According to DFT-PBEsol, a (001)-oriented Mn₂Fe₂Co₃ surface (space group I4/mmm) (film thickness 9.9 Å) has a surface energy of 2.79 J/m². According to HSEsol, a 2D form of MnSn₂O₂Cl₂ (space group C2/m) (1-layer) (remark: not the ground state) has a calculated band gap of 3.05 eV. At the rVV10 level, a 2D form of Pt₃TeSe₅ (space group R3) (2-layer) (remark: doubtful) shows an ionization potential of 5.22 eV. At the DFT (r2SCAN) level, Pb substituting for Ga (site 1 of 4) in InGa4BP6 (space group P1) (1 in 8) shows a substitution energy of 2.11 eV. At the hybrid DFT (HSE06) level, a (110)-oriented W₅Mo surface (space group C2/m) (film thickness 9.0 Å) shows a work function of 4.05 eV. According to DFT (r2SCAN), V(O)⁰ (site 2 of 2) in La₂IrRhP₂O₂ (space group P4̄m2) (supercell size: 32 atoms) has a mean outward shift of the defect site's first shell of neighbours of 0.161 Å and a largest shift of a host atom of 0.170 Å. At the MACE-MPA-0 (machine-learned potential) level, Ba₄Cu₈Te₅Se₃ (space group Pm) shows a bulk modulus of 49 GPa. When CdSiP2 (I-42d) is measured, the Debye temperature is 282 K (chalcopyrite). At the hybrid DFT (HSE06) level, CdSiP₂ (space group I4̄2d) shows an elastic constant C44 of 58.84 GPa, a Poisson's ratio (Hill average) of 0.279, a longitudinal speed of sound in a polycrystal of 5.990 km/s, a transverse speed of sound in a polycrystal of 3.318 km/s and an elastic Debye temperature of 397.6 K. At the hybrid DFT (HSE06) level, the (11-20) surface of FeCoPtNi (space group R3m) (5.2 Å film) (remark: doubtful: the k-mesh, or the interpolation on it, may be too coarse) shows a work function of 4.45 eV. At the mTASK level, a neutral B-on-Al antisite in AlBNP (space group Pmc21) (64-atom cell) shows a calculated widest gap near the Fermi level of 1.647 eV and a calculated gap between filled and empty levels of 1.647 eV. At the r2SCAN+SOC level, a (110)-oriented ZrCu₂Ga surface (space group Fm3̄m) (film thickness 4.3 Å) shows a density of states within about 0.2 eV of the Fermi level of 0.768 states/eV per atom. At the optB88-vdW level, Ta(Mg) in MgV₂O₄ (space group I4₁/amd) (on 1 of 4 sublattice sites) (remark: not the ground state; doubtful: the cells may differ in a second way, such as a distortion that only some of them made, so their differences needn't come from the stated change) shows a density of states within about 0.4 eV of the Fermi level of 0.563 states/eV per atom. According to DFT (r2SCAN), Hg(Zn) (site 2 of 3) in Mg₃Cd₂Zn₃Se₈ (space group Pm) (on 1 of 6 sublattice sites) has a substitution energy of 1.08 eV. At the DFT-PBEsol level, KLaFe₂O₆ (space group P4/mmm) shows a density of states within about 0.4 eV of the Fermi level of 0.305 states/eV per atom, a spin polarisation near the Fermi level of -32.59 % and a largest spin moment on one atom of 2.457 μB. According to DFT (r2SCAN), Mg₆Cd₉Bi₂Se₁₃ (space group Cm) (far configuration) (remark: doubtful: the reference from which the result counts may be unsound) has an interaction energy of the pair (negative for attraction) of 0.446 eV. At the DFT-PBEsol level, a (110)-oriented ZrTiPd₂ surface (space group P4/mmm) (film thickness 6.5 Å) shows a work function of 3.93 eV. At the r2SCAN+D3(BJ)-ATM level, Hᵢ⁰ in Rb₂CdZn₂O₄ (space group C2/m) (36-atom simulation cell, with respect to the elemental phases) shows a defect formation energy of 0.92 eV. At the DFT-PBEsol level, In(Pb) in CsNaPbF₆ (space group P312) (with 16.7% indium) shows a net spin moment of the cell of 1 μB and a largest spin moment on one atom of 0.147 μB. According to DFT-PBEsol, a (112̄0)-oriented RbGeVCl₆ surface (space group P312) (film thickness 13.0 Å) has a largest spin moment on one atom of 1.881 μB. At the DFT (r2SCAN) level, Hg(In) in MgZrIrIn (space group F4̄3m) (on 1 of 8 sublattice sites) shows a calculated widest gap near the Fermi level of 0.808 eV and a calculated gap between filled and empty levels of 0.000 eV. According to hybrid DFT (HSE06), a (001)-oriented Ba₂Sr₂Zn surface (space group I4/mmm) (film thickness 13.4 Å) (remark: doubtful: it includes the strain energy of another functional's geometry) has a surface energy of 0.36 J/m². In the lab, Mn3WO6 (Ni3TeO6-type, R3) shows an ordered moment of 4.4 μB (for Mn, 5 K, neutron powder diffraction). At the DFT-PBEsol level, Mn₃WO₆ (space group R3̄) (remark: not the ground state) shows a largest spin moment on one atom of 4.094 μB. According to hybrid DFT (HSE06), UOS (space group P4/nmm) (remark: doubtful) has a calculated band gap of 0.34 eV. According to SevenNet-l3i5+D3(BJ) (machine-learned potential), Nb₂Co₂GaSb (space group I4̄2d) (remark: without LO-TO splitting) has a top optical phonon of 260 cm⁻¹.